Simulation summary

r2SCAN run on AlGa₂SbAs₂ [I4̄m2] finished: volume per atom = 24.7 Å³/atom
r2SCAN run on NbTaAsP [Imm2] finished: volume per atom = 16.6 Å³/atom
PBEsol run on lithium bismuthate (LiBiO₃) [R3̄c] finished: volume per atom = 12.0 Å³/atom
PBEsol run on ZrHfSi₂O₈ [I4̄m2] finished: volume per atom = 10.9 Å³/atom
PBEsol run on TiHf₂N₃ [Immm] finished: volume per atom = 10.7 Å³/atom
MACE-MPA-0 (machine-learned potential) run on Zr₃GeO₈ [I4̄2m] finished: volume per atom = 11.4 Å³/atom [expt.: volume 10.91 Å³/atom (diffraction)]
PET-MAD-S 1.6 (machine-learned potential) run on orthorhombic InS [Pnnm] finished: volume per atom = 24.7 Å³/atom [expt.: volume 23.29 Å³/atom (diffraction)]
MACE-MPA-0 (machine-learned potential) run on Si₃GeO₈ [P4̄m2] finished: volume per atom = 18.2 Å³/atom
PBEsol run on InGaO₃ [R3c] finished: volume per atom = 11.0 Å³/atom [expt.: InGaO3 (P63/mmc): volume 11.42 Å³/atom (diffraction)]
LDA run on aluminium (Al) finished: volume per atom = 15.8 Å³/atom [expt.: volume 16.41 Å³/atom (diffraction)]
PET-OMat-S (machine-learned potential) run on W₇NbC₈ [Fm3̄m] finished: volume per atom = 10.6 Å³/atom
PBEsol run on SrPd2Ge2 [I4/mmm] finished: volume per atom = 19.4 Å³/atom